{"compound": "bct In", "system": "pressure: 0.5 GPa", "method": "AM05", "density of states within about 0.2 eV of the Fermi level [states/eV per atom]": 0.443, "mean Fermi velocity [10⁵ m/s]": 15.29, "Drude plasma energy (mean over directions) [eV]": 10.86, "Drude plasma energy (in the basal plane) [eV]": 11.04, "Drude plasma energy (along c) [eV]": 10.47, "resistivity times mean free path, ρλ (mean over directions) [10⁻¹⁶ Ω m²]": 6.862, "lab value": "In (I4/mmm) at ambient pressure: plasma energy = 10.9 eV (unrestricted Drude plus two-Lorentz fit)"}
{"compound": "LiIn", "space_group": "Pm-3m", "method": "GGA-PBEsol", "density of states within about 0.2 eV of the Fermi level [states/eV per atom]": 0.294, "Drude plasma energy (mean over directions) [eV]": 8.019, "resistivity times mean free path, ρλ (mean over directions) [10⁻¹⁶ Ω m²]": 9.783}
{"compound": "NbVC", "space_group": "P3m1", "method": "GGA-PBE", "density of states within about 0.2 eV of the Fermi level [states/eV per atom]": 0.573, "mean Fermi velocity [10⁵ m/s]": 2.327}
{"compound": "rock-salt NbC", "system": "pressure: 7.5 GPa", "method": "GGA-PBEsol", "density of states within about 0.2 eV of the Fermi level [states/eV per atom]": 0.352, "mean Fermi velocity [10⁵ m/s]": 8.356, "shear modulus (Hill average) [GPa]": 225.8, "Young's modulus (Hill average) [GPa]": 558.4, "elastic constant C11 [GPa]": 789.7, "elastic constant C12 [GPa]": 134.8, "lab value": "NbC (Fm-3m) at ambient pressure: Young's modulus = 580 GPa; NbC (cubic, Fm-3m) at ambient pressure: shear modulus = 200 GPa (293 K); NbC (rock salt, Fm-3m) at ambient pressure: C11 = 620 GPa (single crystal), C12 = 200 GPa (single crystal)"}
{"compound": "MgLi2In", "space_group": "Fm-3m", "system": "keeping the MgAg2In lattice", "method": "r²SCAN", "density of states within about 0.2 eV of the Fermi level [states/eV per atom]": 0.283, "mean Fermi velocity [10⁵ m/s]": 10.68}
{"compound": "Ta2Mo3", "space_group": "R-3m", "method": "PBE+rVV10L", "density of states within about 0.2 eV of the Fermi level [states/eV per atom]": 0.482}
{"compound": "TiAgAl2", "space_group": "P4/mmm", "method": "revPBE", "density of states within about 0.2 eV of the Fermi level [states/eV per atom]": 0.484, "mean Fermi velocity [10⁵ m/s]": 4.570}
{"compound": "bcc V", "system": "ε_[001] = +1.5%, uniaxial", "method": "GGA-PBE", "density of states within about 0.2 eV of the Fermi level [states/eV per atom]": 1.805, "mean Fermi velocity [10⁵ m/s]": 3.864, "Drude plasma energy (mean over directions) [eV]": 8.015, "Drude plasma energy (in the basal plane) [eV]": 8.049, "Drude plasma energy (along c) [eV]": 7.946, "resistivity times mean free path, ρλ (mean over directions) [10⁻¹⁶ Ω m²]": 3.511, "lab value": "unstrained V (Im-3m): plasma energy = 5.16 eV (Drude fit by eye to infrared optical constants), plasma energy = 5.2 eV"}
{"compound": "WMoGeSi3", "space_group": "P4mm", "method": "GGA-PBE", "density of states within about 0.2 eV of the Fermi level [states/eV per atom]": 0.115}
{"compound": "TaTiC2", "space_group": "R3m", "method": "r²SCAN", "density of states within about 0.2 eV of the Fermi level [states/eV per atom]": 0.322, "mean Fermi velocity [10⁵ m/s]": 5.242}
{"compound": "9R Li", "system": "sheared by +3.38% between the [11-20] and [0001] axes", "method": "r²SCAN", "density of states within about 0.2 eV of the Fermi level [states/eV per atom]": 0.458, "mean Fermi velocity [10⁵ m/s]": 8.512, "Drude plasma energy (mean over directions) [eV]": 6.780, "resistivity times mean free path, ρλ (mean over directions) [10⁻¹⁶ Ω m²]": 9.796, "energy relative to the unstrained cell [meV/atom]": 0.412, "shear stress [GPa]": 0.173, "lab value": "unstrained Li (Im-3m): plasma energy = 6.4 eV (by fitting optical data)"}
{"compound": "L12 ScAl3", "space_group": "Pm-3m", "system": "keeping the ScGa3 lattice", "method": "GGA-PBEsol", "density of states within about 0.2 eV of the Fermi level [states/eV per atom]": 0.319}
{"compound": "AuSn2", "space_group": "Fm-3m", "method": "r²SCAN", "density of states within about 0.2 eV of the Fermi level [states/eV per atom]": 0.499, "mean Fermi velocity [10⁵ m/s]": 10.21, "Drude plasma energy (mean over directions) [eV]": 7.791, "resistivity times mean free path, ρλ (mean over directions) [10⁻¹⁶ Ω m²]": 8.968}
{"compound": "MgCNi3", "space_group": "Pm-3m", "system": "-3% biaxial strain in the (001) plane", "method": "GGA-PBEsol", "density of states within about 0.2 eV of the Fermi level [states/eV per atom]": 0.818, "Drude plasma energy (mean over directions) [eV]": 3.483, "Drude plasma energy (in the basal plane) [eV]": 3.487, "Drude plasma energy (along c) [eV]": 3.476, "resistivity times mean free path, ρλ (mean over directions) [10⁻¹⁶ Ω m²]": 10.61, "resistivity times mean free path, ρλ (in the basal plane) [10⁻¹⁶ Ω m²]": 10.71, "lab value": "unstrained MgCNi3 (Pm-3m): plasma energy = 2.11 eV (polycrystal, 300 K, Drude-Lorentz fit to infrared conductivity)"}
{"compound": "β-MgPd3", "system": "keeping the TiPd3 lattice", "method": "GGA-PBE", "density of states within about 0.2 eV of the Fermi level [states/eV per atom]": 0.945, "mean Fermi velocity [10⁵ m/s]": 3.190}
{"compound": "TiW2", "space_group": "P-3m1", "method": "GGA-PBE", "density of states within about 0.2 eV of the Fermi level [states/eV per atom]": 1.066, "mean Fermi velocity [10⁵ m/s]": 3.649}